First-principles data

Formula  Space group  System  observed  Functional  Remark  Result
monoclinic Cd2HgZnSe4  Cm, monoclinic  ε_biax = -2% in the (001) plane  -  DFT-PBE  -  longest Hg bond length in the first coordination shell 2.718 Å; εzz (z normal to the (001) plane) 2.265 %
CdI2-type PdTe2  -  -  -  DFT-PBE  -  N(E) within ~0.2 eV of EF 0.478 states/eV per atom
orthorhombic TiSiO4  Cmmm, orthorhombic  ε_biax = -2.25% in the (010) plane  -  DFT-PBE  -  calculated min. direct gap 1.110 eV
monoclinic In2GeSiO7  Pm, monoclinic  -  -  DFT-PBE  doubtful  c-axis lattice parameter 7.517 Å; conventional-cell β 109.2 deg; ⟨d⟩ from the In site to its 7 NNs 2.326 Å
trigonal Te  -  -  -  WC  -  frequency of the lowest Γ-point optical mode (negative values denote imaginary frequencies) 79.29 cm⁻¹
TaMoN2  Pmm2  -  -  DFT-PBEsol  -  N(E) within ~0.2 eV of EF 0.393 states/eV per atom; average Fermi velocity 4.392 10⁵ m/s
hexagonal NbMo3Se8  P-6m2, hexagonal  -  -  WC  doubtful: it includes the strain energy of another functional's geometry  ΔEf -0.7 eV/atom
In3AlP2As2  Fmm2  Amm2 order with 50% unlike pairs  -  PET-OMat-S (machine-learned potential)  -  E − E(Pmm2 ordering) -7.016 meV atom⁻¹
ordered Hf0.75Ti0.25Se2  -  two-dimensional crystal, uniaxial ΔL/L0 = -0.5% along the in-plane direction orthogonal to a shortest lattice vector  -  DFT-PBE  doubtful: the gap is so narrow that the bands may be inverted  harmonic average of the effective mass of holes over crystal directions 0.146 m0
hexagonal Zr2TaNbN4  P-6m2, hexagonal  -  -  DFT-PBEsol  -  frequency of the lowest Γ-point optical mode (negative values denote imaginary frequencies) 97.37 cm⁻¹
TiSSe  -  two-dimensional crystal, uniaxial ΔL/L0 = +1.2% along the in-plane direction orthogonal to a shortest lattice vector  -  GFN1-xTB (tight binding)  -  calculated energy band gap 0.2 eV
AsSbSeTe2  -  sheet, on the lattice of ScSbSeTe2  -  HSEsol  doubtful: the step to a band edge, which was taken from another method's bands, may not hold here  E_vac − E_VBM 6.0 eV
tetragonal SiO2  I41/amd, tetragonal  [100] axis strained by -2.4%, remaining dimensions unchanged  unstrained SiO2 (P42/mnm): optical gap 8.75 eV (single crystal, 290 K, optical absorption threshold)  DFT-PBE  -  calculated min. direct gap 6.751 eV
orthorhombic PtPdSi2  Pmn21, orthorhombic  -  -  PET-MAD-S 1.6 (machine-learned potential)  -  mean atomic volume 15 Å3/atom
orthorhombic ordered Mo0.75W0.25S2  Imm2, orthorhombic  -  -  DFT (LDA)  -  frequency of the lowest Γ-point optical mode (negative values denote imaginary frequencies) 36.24 cm⁻¹
CdSnS2  R3m  -  -  rev-vdW-DF2  doubtful  electron effective mass 0.60 m0
orthorhombic Mn2Fe3Co3  Pmm2, orthorhombic  -  -  MEAM (force field)  -  bulk modulus 199 GPa
zinc-blende Si0.5Ge0.5  F-43m, cubic  ε_biax = -0.75% in the (001) plane  -  DFT-PBE  -  electron effective mass 0.27 m0
CoB  Pnma  +1% uniaxial strain along [100]  -  DFT-PBEsol  -  longest Co bond length in the first coordination shell 2.128 Å; average strain perpendicular to the loading direction -0.313 %
Rh  Fm-3m  -  volume 13.75 Å³/atom (diffraction)  CHGNet 0.3.0 (machine-learned potential)  -  mean atomic volume 14 Å3/atom
monoclinic Si2GeSb4  P21/m, monoclinic  -  -  r²SCAN+rVV10  -  N(E) within ~0.4 eV of EF 0.325 states/eV per atom
monoclinic SrC2N2S2  C2/c, monoclinic  -1.6% uniaxial deformation along [010]  -  HSEsol  -  calculated energy band gap 4.8 eV
tetragonal ordered Sc0.8In0.2N  I4/mmm, tetragonal  +2% uniaxial deformation along [110]  -  DFT-PBEsol  -  average strain perpendicular to the loading direction -0.451 %
NiSi  Pnma  on the lattice of TiSi  -  DFT-PBE  -  N(E) within ~0.4 eV of EF 0.603 states/eV per atom
trigonal In3N2P  P3m1, trigonal  -  -  r²SCAN+D3(BJ)  doubtful: it includes the strain energy of another functional's geometry  ΔEf -0.1 eV/atom
trigonal NbMoS3Se  P3m1, trigonal  ε_biax = +3.6% in the (0001) plane  -  PBE+D3(BJ)  -  a 3.368 Å; c-axis lattice parameter 12.03 Å; mass per unit volume 5.116 g/cm3; mean NN distance 2.481 Å; minimum distance from Nb to its nearest neighbors 2.462 Å; longest Nb bond length in the first coordination shell 2.601 Å
Li2Sr6SbAsO12  R-3  +1.6% biaxial strain in the (11-20) plane, other dimensions held  -  DFT (r2SCAN)  -  electron effective mass 0.44 m0
tetragonal Li2ZnOSe  P4/mmm, tetragonal  -  -  MACE-MPA-0 (machine-learned potential)  without LO-TO splitting  highest optical phonon frequency at Γ 497 cm⁻¹
monoclinic TaNb2VO10  Pm, monoclinic  -  -  DFT (r2SCAN)  -  harmonic average of the effective mass of holes over crystal directions 2.567 m0
trigonal MoSi2C3  P3m1, trigonal  -  -  DFT-PBE  doubtful: the average over energy may be far from the value at the Fermi level itself, and can even change the other way  N(E) within ~0.4 eV of EF 0.367 states/eV per atom
MnFe3  P2/m  +3.38% shear strain between [001] and [010]  -  DFT-PBEsol  -  magnetic moment 1.7 Bohr magnetons per atom
trigonal ordered WSe1.5Te0.5  P3m1, trigonal  ε_biax = +1% in the (0001) plane  -  HSE06@PBE  -  calculated energy band gap 1.2 eV